1. NaInTe2 (space group R-3m): PBEsol+D3(BJ) atomic volume 27.8 Å³ per atom [experimental value: NaInTe2 (I4/mcm): volume 31.53 Å³/atom (diffraction)]
2. barium telluride (BaTe) (space group Pm-3m), -1% isotropic strain within the (001) plane: DD-RSH-CAM theoretical band gap 1.47 eV
3. Cs2PtS2 (space group Immm): DFT (PBEsol) lowest zone-center optical phonon frequency (negative if imaginary) 47.88 cm⁻¹, mean electronic dielectric constant ε∞ 6.045, directionally averaged lattice thermal conductivity κL at 300 K 3.586 W/(m·K), isotropic average of the lattice thermal conductivity tensor at 300 K in the absence of isotopic disorder 3.603 W/(m·K), orientationally averaged refractive index in the long-wavelength limit 2.459
4. HfSiO4 (space group I41/amd): DFT (PBEsol) (remark: without LO-TO splitting) highest Γ-point phonon frequency 1017 cm⁻¹ [experimental value: highest zone-centre phonon 1018 cm⁻¹ (Raman spectroscopy)]
5. Ba2Zn3Ag (space group R-3m): DFT (PBEsol) (ρλ)_ab 10.84 10⁻¹⁶ Ω m², (ρλ)_c 12.14 10⁻¹⁶ Ω m², ν_VRH 0.380, vL (polycrystal) 2.806 km s⁻¹, vt (polycrystal) 1.236 km s⁻¹, Debye temperature ΘD from the average sound velocity 144.1 K
6. manganese(II) hexafluorotitanate (MnTiF6) (space group Fm-3m): AM05 magnetic moment 0.62 μB/atom
7. In2GaP3 (space group P3m1): DD-RSH-CAM theoretical min. direct gap 1.267 eV
8. RhAgCu4 (space group F-43m): DFT (PBEsol) intrinsic resistivity at 300 K 9.2 μΩ cm
9. Hf2TaVS4Se4 (space group C2/m): r2SCAN+D3(BJ) (remark: without LO-TO splitting) highest Γ-point phonon frequency 342 cm⁻¹
10. HfNb2Si2C5 (space group P3m1): MS-PBEl N(E) within ~0.2 eV of EF 0.335 states/eV per atom
11. Sr3MgAg2 (space group P4/mmm): PET-MAD-S 1.6 (machine-learned potential) GH 13.59 GPa, isotropic Young's modulus in the Voigt–Reuss–Hill (VRH) scheme 34.90 GPa, elastic stiffness c11 42.90 GPa, elastic stiffness c12 18.03 GPa, elastic stiffness c13 20.71 GPa, elastic stiffness c33 37.57 GPa
12. Ta3PdZn2 (space group P4/mmm): HSE06 hybrid DFT atomic volume 16.2 Å³ per atom